Calculated properties

Calculations on a 2D form of PtSSe (-2% in-plane biaxial strain) with MS2 yield an energy relative to the unstrained cell of 10.76 meV/atom and a mean in-plane stress, positive in tension of -2.244 N/m.

With PW91, we obtain for L12 Rh3Zr (Pm-3m, cubic) a calculated band gap of 0.00 eV.

Experimentally, C (Fd-3m) has a smallest direct gap of 7.06 eV (extrapolated to 0 K, by spectroscopic ellipsometry, on type IIa diamond, or 7.14 eV by another analysis of the spectra). Calculations on diamond (C) with GFN1-xTB (tight binding) yield a calculated smallest direct gap of 6.040 eV.

With DFT-LDA, we obtain for cubic ReMgSr2O6 (Fm-3m, cubic) (remark: doubtful) a formation energy of -2.86 eV/atom.

With DFT (PBEsol), we obtain for SrNi2BiP (I4mm) a formation energy of -0.55 eV/atom.

In the lab, SnO2 (cassiterite, P42/mnm) shows a static permittivity of 14 (natural mineral grains). With DFT-LDA, we obtain for SnO2 (P3121) a static dielectric constant of 10.3.

Calculations on trigonal Al2ScN3 (P3m1, trigonal) (biaxially strained by +2% in the (0001) plane) with AM05 yield a volume of 12.1 Å³/atom.

With PET-MAD-S 1.6+D3(BJ) (machine-learned potential), we obtain for hexagonal CuK5S3 (P-62m, hexagonal) a lowest optical phonon at the zone centre (negative if imaginary) of 40.04 cm⁻¹.

Measurements on PdTe2 (P-3m1) find a band gap of 0 eV (a metal, no gap). With RPBE, we obtain for cubic PdTe2 (Pa-3, cubic) a calculated band gap of 0.00 eV.

With DFT (r2SCAN), we obtain for zinc-blende CoN (uniaxial strain ε = -3.6% along [111]) a density of states within about 0.2 eV of the Fermi level of 0.702 states/eV per atom, a mean Fermi velocity of 4.994 10⁵ m/s, an energy relative to the unstrained cell of 6.985 meV/atom and a uniaxial stress, positive in tension of -6.774 GPa.

With DFT-LDA, we obtain for rhombohedral ZnHgSeTe (R3m, rhombohedral) a formation energy of -0.29 eV/atom.

Calculations on monoclinic Ga2In4P3Sb3 (Cm, monoclinic) (biaxially strained by -0.8% in the (001) plane) with PBEsol0 yield a calculated smallest direct gap of 1.136 eV.

Calculations on Pb3ZrTi2O9 (Pmm2) (+2% biaxial strain in the (001) plane) with DFT (r2SCAN) yield a longest distance from Ti to its first shell of neighbours of 2.056 Å and a strain normal to the (001) plane of -3.303 %.

Calculations on orthorhombic Ni2PtPd (Pmm2, orthorhombic) with EAM (force field) yield a volume of 12.7 Å³/atom.

As measured, GaSb (F-43m) has a highest zone-centre phonon of 226 cm⁻¹ (by Raman scattering, on a bulk sample). With PET-MAD-S 1.6 (machine-learned potential), we obtain for wurtzite GaSb (P63mc) (+1.12% shear strain between [1-100] and [11-20]) (remark: without LO-TO splitting) a highest zone-center phonon frequency of 222 cm-1.

In experiments on unstrained ZnS (P63mc), the band gap is 3.87 eV. Calculations on wurtzite ZnS (P63mc) (+1.2% shear strain between [11-20] and [1-100]) with PBE0@PBE yield a calculated band gap of 3.93 eV.

Calculations on tetragonal NbScBa2O6 (P4/mmm, tetragonal) (under biaxial strain of -3% in the (001) plane, other dimensions fixed) with PET-OMat-S (machine-learned potential) yield an energy relative to the unstrained cell of 32.07 meV/atom and a mean in-plane stress, positive in tension of -12.81 GPa.

Calculations on K2Co3O4 (C2/c) with DFT (r2SCAN) yield a calculated gap between filled and empty bands at the mesh's k-points, which can be wider than the band gap (0 if under 0.1 eV) of 0.97 eV.

Calculations on tetragonal TaHfSi2 (P4/mmm, tetragonal) with DFT-LDA yield a density of states within about 0.2 eV of the Fermi level of 0.533 states/eV per atom and a mean Fermi velocity of 4.723 10⁵ m/s.

Calculations on orthorhombic RuSe2 (Pnnm, orthorhombic) with DFT-LDA yield an energy relative to the pyrite structure of 27.90 meV/atom.

Experimentally, Al2O3 (phase not stated) has a static permittivity of 9.7 (ceramic, at 1 MHz). Calculations on rhombohedral Al2O3 (R3m, rhombohedral) with DFT (PBE) yield a static dielectric constant of 13.9.

Calculations on orthorhombic Co2LaAs4 (Fddd, orthorhombic) with DFT (PBE) yield a largest spin moment on one atom of 0.510 μB.

Calculations on ZB GaAs ([111] axis strained by -4.5%, remaining dimensions unchanged) with PET-OMAD-S (machine-learned potential) yield an energy relative to the unstrained cell of 19.66 meV/atom and a uniaxial stress, positive in tension of -6.329 GPa.

Calculations on hexagonal MoZrS4 (P-6m2, hexagonal) (biaxially strained by -0.8% in the (0001) plane) with GFN1-xTB (tight binding) (remark: doubtful: it relaxed to a cell whose proportions differ from the given one's by over 8%) yield a volume of 19.2 Å³/atom.

With GLLB-SC, we obtain for tetragonal CdAs2 (I4122, tetragonal) (biaxially strained by +1% in the (001) plane) a calculated smallest direct gap of 1.025 eV.

With MACE-MPA-0 (machine-learned potential), we obtain for rhombohedral GaInSc2O6 (R3, rhombohedral) (biaxially strained by -2% in the (11-20) plane) an energy relative to the unstrained cell of 8.102 meV/atom and a mean in-plane stress, positive in tension of -5.654 GPa.

With DFT (PBEsol), we obtain for zinc-blende Sn0.5Ge0.5 a lattice constant a of 6.109 Å, a density of 5.575 g/cm³ and a mean distance to the nearest neighbour of 2.645 Å.

Calculations on rhombohedral NbSi6C7 (R3m, rhombohedral) (biaxially strained by +2% in the (0001) plane) with r2SCAN+SOC yield a density of states within about 0.4 eV of the Fermi level of 0.153 states/eV per atom.

With hybrid DFT (HSE06), we obtain for a 2D form of PbO a calculated band gap of 3.36 eV.

Calculations on hexagonal MnBaO3 (P63mc, hexagonal) (magnetic ordering: ferromagnetic) with DFT (r2SCAN) yield a net magnetic moment of 0.60 μB/atom.

Calculations on trigonal ordered Si0.5Ge0.5 (P3m1, trigonal) with hybrid DFT (HSE06) yield a calculated smallest direct gap of 1.381 eV.

Calculations on trigonal TaHfSe4 (P-3m1, trigonal) with r2SCAN+rVV10 yield a density of states within about 0.2 eV of the Fermi level of 0.365 states/eV per atom.